Calculations on monoclinic Pb4Ge7C5 (No. 6) (in the Sn4Ge7C5 lattice) with DFT (PBEsol) yield a D(E) averaged from about 0.4 eV below to about 0.4 eV above E_F of 0.273 states/eV per atom.

Calculations on orthorhombic Ti2W2Co2NiPt (No. 65) (biaxially strained by -0.5% in the (001) plane) with mBEEF yield a D(E) averaged from about 0.2 eV below to about 0.2 eV above E_F of 0.878 states/eV per atom.

Calculations on VMo2Se2Te4 (P3m1) with rVV10 yield a ΔH_f of -0.31 eV atom⁻¹.

With r2SCAN meta-GGA, we obtain for tetragonal UMn4Al8 (No. 139) a magnetization M of 0.99 μB/atom.

Calculations on NbNiSi (Imma) with MACE-MPA-0 (machine-learned potential) yield a ΔH_f of -0.66 eV atom⁻¹.

With r2SCAN meta-GGA, we obtain for orthorhombic MnFeCo2Ni (No. 42) a magnetization M of 1.95 μB/atom.

With SevenNet-0 (machine-learned potential), we obtain for tetragonal TiIr2Ni (No. 119) a ΔH_f of -0.58 eV atom⁻¹.

Calculations on hexagonal cesium cobalt trichloride (CsCoCl3) (No. 194) (biaxially strained by +0.75% in the (0001) plane) with DFT (PBEsol) yield a magnetization M of 0.60 μB/atom.

With DFT (PBEsol), we obtain for Pd4In3 (R-3) (+2.25% uniaxial strain along [1-100]) a cell volume per atom of 16.8 Å^3/atom.

With PET-OMat-S (machine-learned potential), we obtain for tetragonal Hf2Fe2RhPdAl2 (No. 115) a bulk modulus K of 175 GPa.

Calculations on tetragonal Nb2VSi2 (No. 127) with SCAN+rVV10 yield a D(E) averaged from about 0.2 eV below to about 0.2 eV above E_F of 0.652 states/eV per atom.

With OFR2, we obtain for tetragonal NbMnPd6 (No. 123) a D(E) averaged from about 0.2 eV below to about 0.2 eV above E_F of 0.364 states/eV per atom, a spin polarization near the Fermi level of 26.35 % and a highest spin moment of any atom of 4.073 Bohr magnetons.

With MACE-MPA-0 (machine-learned potential), we obtain for BaCaZnSe3 (P1) (P1 order with 67% unlike pairs) a bulk modulus K of 27 GPa.

Calculations on tetragonal BeCu2GeTe4 (No. 82) with r2SCAN meta-GGA yield a ΔH_f of -0.21 eV atom⁻¹.

Calculations on TiSn2S6 (R-3) with DFT-LDA yield a D(E) averaged from about 0.2 eV below to about 0.2 eV above E_F of 0.153 states/eV per atom.

With r2SCAN meta-GGA, we obtain for Sn7Si5 (Pm) a cell volume per atom of 28.0 Å^3/atom.

Calculations on Fe5PtPdNi (Amm2) (-0.5% biaxial strain in the (001) plane) with DFT (PBEsol) yield a magnetization M of 1.82 μB/atom.

Calculations on orthorhombic Ta2Ag (No. 69) with OFR2 yield a D(E) averaged from about 0.2 eV below to about 0.2 eV above E_F of 0.675 states/eV per atom and a ⟨v_F⟩ of 4.436 10⁵ m/s.

Calculations on rhombohedral ScCuS2 (No. 166) with revTPSS yield a theoretical min. direct gap of 1.950 eV. Measurements on ScCuS2 (P3m1) find a smallest direct gap of 2.3 eV (optical absorption).

Calculations on rhombohedral ordered AlP0.2As0.8 (No. 166) (ε_[0001] = +2.4%, uniaxial) with PET-MAD-S 1.6 (machine-learned potential) yield a cell volume per atom of 18.1 Å^3/atom.

With r2SCAN meta-GGA, we obtain for trigonal HfCo2NiSi5 (No. 156) (ε_[0001] = +0.8%, uniaxial) a cell volume per atom of 13.8 Å^3/atom.

Calculations on tetragonal Co3Rh5 (No. 123) with BEEF-vdW (remark: doubtful: it includes the strain energy of another functional's geometry) yield a ΔH_f of 0.10 eV atom⁻¹.

Calculations on LiBi2NbO6 (R3) (R3 order with 71% unlike pairs) with HSE12s (remark: doubtful: a label or description may not fit the structure that was computed) yield a theoretical energy band gap of 4.22 eV.

With MACE-MPA-0 (machine-learned potential), we obtain for tetragonal MnRuNi2Al4 (No. 123) a cell volume per atom of 12.7 Å^3/atom.